Arsenic replacing silicon (AsSi) (site 5 of 8) in Ge3Si8C (P3m1) (1 out of 32) was studied in N12 (remark: doubtful: it includes the strain energy of another functional's geometry), where its substitution energy equals 0.04 eV.
Au substituting for In in Nb3In (Pm-3n) (25% Au) was studied in PBEsol, where its density of states within about 0.4 eV of the Fermi level equals 1.241 states/eV per atom.
A neutral vacancy on the platinum sublattice (VPt) (site 4 of 4) in Pt9HfSc2 (P4/mmm) (vs. pure elements, 24 atoms/cell) was studied in r2SCAN, where its formation energy equals 2.03 eV.
Within HSE06, the (100) surface of Ag2Pt5Mg (I4/mmm) (d_slab = 9.8 Å) is found to have a density of states within about 0.2 eV of the Fermi level of 0.413 states/eV per atom.
Ni substituting for Ir in A15 V3Ir (Pm-3n) (1 in 8) was studied in r2SCAN, where its lattice constant a equals 4.743 Å, its mean distance from the doped site to its 12 nearest neighbours equals 2.635 Å and its change in volume per atom equals -0.795 %.
Sn4Cu2Ag (R-3m) was studied in PET-MAD-S 1.6 (machine-learned potential), where its elastic constant C44 equals 29.76 GPa, its Poisson's ratio (Hill average) equals 0.330, its longitudinal speed of sound in a polycrystal equals 3.706 km/s, its transverse speed of sound in a polycrystal equals 1.867 km/s and its elastic Debye temperature equals 224.3 K.
Within HSE06, the (100) surface of IrRuLaP2 (P4/nmm) (d_slab = 6.3 Å) is found to have a density of states within about 0.2 eV of the Fermi level of 0.522 states/eV per atom.
Experiment gives undoped YInO3 (P63cm) a band gap of 3.8 eV (powder, diffuse reflectance edge). Within HSE06, Ag substituting for In in YInO3 (Pnma) (1 in 8) is found to have a computed widest gap near the Fermi level of 2.066 eV and a computed gap between filled and empty levels of 2.066 eV.